First-principles data

When Cs2PbCl6 (Fm-3m) is measured, a = 10.44 Å (K2PtCl6 type (J1_1)). Within DFT (r2SCAN), vacancy-ordered double perovskite cesium hexachloroplumbate(IV) is found to have a volumetric mass density of 3.884 g/cm^3, an average nearest-neighbor distance ⟨d$_{NN}$⟩ of 2.811 Å, a unit cell dimension a of 10.54 Å and a ⟨d⟩ from the Pb site to its 6 NNs of 2.548 Å.

2H-copper indium oxide was studied in DFT-PBEsol (remark: doubtful), where its linear thermal expansivity along c at 300 K equals 2.173 ×10⁻⁶ K⁻¹.

TiAgAl2 in P4/mmm was studied in DFT (r2SCAN), where its volume per atom equals 16 Å³ per atom.

In the lab, ZnGeN2 (Pna21) shows a highest zone-centre phonon of 785.9 cm⁻¹ (single crystal, polarized micro-Raman). Within PET-MAD-S 1.6+D3(BJ) (machine-learned potential), rhombohedral zinc germanium nitride in No. 166 (remark: without LO-TO splitting) is found to have a top zone-centre optical mode of 684 1/cm.

Within WC, Nb2AlC MAX phase in P63/mmc (remark: doubtful: it includes the strain energy of another functional's geometry) is found to have an E$_{form}$ of -0.6 eV atom⁻¹.

hexagonal graphite (carbon) (+1.5% biaxial strain in (0001), no Poisson relaxation) was studied in r²SCAN+rVV10, where its elastic strain energy equals 14.64 meV per atom and its average in-plane normal stress (+ tensile, − compressive) equals 18.11 GPa.

Within DFT-PBEsol, trigonal Pb$_2$CdS$_3$ in No. 164 is found to have a volume per atom of 24 Å³ per atom.

Within DFT-PBEsol, rhombohedral zinc silicon nitride in No. 166 ((0001) in-plane biaxial strain of +0.8%) is found to have an average electron effective mass of 0.43 m_0.

half-Heusler TiNiGe in No. 216 was studied in SCAN, where its E$_{form}$ equals -0.8 eV atom⁻¹.

body-centered cubic potassium metal (ε_[110] = -1%, uniaxial) was studied in PBE+D4, where its mean density of states in a window of roughly ±0.2 eV centred on E$_F$ equals 0.738 states/eV per atom, its average v$_F$ equals 8.340 10⁵ m/s, its elastic strain energy equals -0.974 meV per atom and its uniaxial stress (+ tensile, − compressive) equals 0.093 GPa.

Within DFT-PBE, trigonal TaMo$_2$ in No. 164 is found to have an E$_{form}$ of -0.1 eV atom⁻¹.

When unstrained KTaO3 (perovskite, Pm-3m) is measured, the band gap is 3.5 eV. Within DFT-PBE, perovskite potassium tantalum oxide (+2% biaxial strain in (001), no Poisson relaxation) is found to have a calculated band gap of 2.0 eV.

Experiment gives CdS (F-43m) a highest zone-centre phonon of 246 cm⁻¹ (film, 4.1 nm, 100 K, in situ resonant Raman). zinc-blende cadmium(II) sulfide was studied in DFT-PBEsol (remark: without LO-TO splitting), where its top zone-centre optical mode equals 235 1/cm.

Within DFT-PBEsol, L12 Pt$_3$Sn in No. 221 ((001) in-plane biaxial strain of +2%) is found to have a mean density of states in a window of roughly ±0.2 eV centred on E$_F$ of 0.274 states/eV per atom, an average v$_F$ of 3.428 10⁵ m/s, a ħω_p (directional average) of 2.417 eV, an ab-plane unscreened plasma frequency of 2.324 eV, an ω$_p$ ∥ c of 2.593 eV and a ⟨ρλ⟩ (orientational average) of 33.19 10⁻¹⁶ Ω m².

Experiment gives Cu (Fm-3m) a plasma energy of 9.3 eV (bulk). fcc copper was studied in LDA (VWN), where its mean density of states in a window of roughly ±0.2 eV centred on E$_F$ equals 0.295 states/eV per atom, its average v$_F$ equals 11.00 10⁵ m/s, its ħω_p (directional average) equals 9.142 eV and its ⟨ρλ⟩ (orientational average) equals 6.506 10⁻¹⁶ Ω m².

Within DFT-PBEsol, rhombohedral YLu$_2$B$_6$ in No. 166 is found to have a volumetric mass density of 8.277 g/cm^3, an average nearest-neighbor distance ⟨d$_{NN}$⟩ of 2.116 Å, a unit cell dimension a of 5.606 Å, a unit-cell edge length c of 11.14 Å, a mean bond length at the Y site for 12-fold coordination of 2.638 Å and a mean bond length at the Lu site for 12-fold coordination of 2.632 Å.

orthorhombic calcium chloride in No. 58 was studied in DFT-PBEsol (remark: doubtful), where its Poisson's ratio (Voigt–Reuss–Hill average) equals 0.243.

tetragonal TiMoCu$_2$ in No. 99 was studied in DFT-PBEsol, where its volume per atom equals 14 Å³ per atom.

rhombohedral ordered Mg$_{0.5}$Zn$_{0.5}$O in No. 166 (ε_[1$\bar{1}$00] = +0.8%, uniaxial) was studied in DFT-PBEsol, where its unit-cell edge length c equals 14.59 Å, its volumetric mass density equals 5.280 g/cm^3, its average nearest-neighbor distance ⟨d$_{NN}$⟩ equals 2.109 Å, its shortest O–X distance (X in the first shell) equals 2.101 Å, its d$_{max}$ from O to its first coordination shell equals 2.156 Å and its mean transverse normal strain equals -0.209 %.

alpha-tantalum metal (pressurized to 12 GPa) was studied in DFT (r2SCAN), where its mean density of states in a window of roughly ±0.2 eV centred on E$_F$ equals 1.193 states/eV per atom and its average v$_F$ equals 6.545 10⁵ m/s.

rock-salt lanthanum phosphide was studied in MACE-MPA-0 (machine-learned potential) (remark: without LO-TO splitting), where its top zone-centre optical mode equals 158 1/cm.

cubic ordered Sr$_{0.75}$Ca$_{0.25}$O in No. 221 was studied in DFT-PBE (remark: doubtful: it includes the strain energy of another functional's geometry), where its ΔE$_{mix}$ vs. Fm$\bar{3}$m SrO and Fm$\bar{3}$m CaO equals 33.48 meV per atom.

Experimentally, unstrained AgAlS2 (chalcopyrite, I-42d) has a band gap of 3.13 eV. trigonal silver aluminum disulfide in No. 156 (ε_[0001] = +0.75%, uniaxial) was studied in HSE06@PBE, where its calculated lowest direct bandgap equals 2.906 eV.

Experiment gives unstrained LiTiS2 (P-3m1) a volume of 16.03 Å³/atom (diffraction). Within PET-MAD-S 1.6 (machine-learned potential), 1T-lithium titanium disulfide in No. 164 ((11$\bar{2}$0) in-plane biaxial strain of -0.8%) is found to have a volume per atom of 16 Å³ per atom.

When unstrained AuGa2 (Fm-3m) is measured, the resistivity is 13 μΩ cm (295 K, quoted from Jan et al.). Within DFT-PBEsol, CaF2-type AuGa$_2$ (fixed PtGa$_2$ cell) is found to have a ρ(300 K) of 8 micro-ohm cm.

2H-SiC in P63mc (+1% biaxial strain in the (10-10) plane, other dimensions held) was studied in PET-OMat-S+D3(BJ) (machine-learned potential), where its elastic strain energy equals 3.628 meV per atom and its average in-plane normal stress (+ tensile, − compressive) equals 5.522 GPa.

Within DFT (LDA), tetragonal SnGeSi$_4$ in No. 119 is found to have an elastic stiffness coefficient c$_{33}$ of 138.2 GPa, an elastic stiffness coefficient c$_{44}$ of 66.09 GPa, a Poisson's ratio (Voigt–Reuss–Hill average) of 0.223, a H$_V$ (empirical estimate) of 8.369 GPa, an aggregate compressional wave velocity V$_P$ of 6.361 km s⁻¹ and a shear sound speed (polycrystalline) of 3.797 km s⁻¹.

trigonal ordered In$_{0.5}$Ga$_{0.5}$N in No. 156 ((0001) in-plane biaxial strain of -3%) was studied in DFT (LDA), where its volume per atom equals 13 Å³ per atom.

hexagonal IrAu in No. 187 was studied in PET-OMat-S (machine-learned potential), where its E$_{form}$ equals 0.4 eV atom⁻¹.

Within DFT-PBE, cubic Li$_4$H$_3$Cl in No. 221 is found to have an average electronic part of the relative permittivity of 3.594, a directionally averaged long-wavelength refractive index of 1.896 and a n$_e$ − n$_o$ of 0.000.

Within DFT-PBE, InAl2NAs2 in I-4m2 (+2% biaxial strain in the (001) plane, other dimensions held) is found to have an elastic strain energy of 9.267 meV per atom and an average in-plane normal stress (+ tensile, − compressive) of 3.597 GPa.

trigonal Ta$_3$MoC$_2$ in No. 156 was studied in PET-MAD-S 1.6 (machine-learned potential), where its E$_{form}$ equals -0.6 eV atom⁻¹.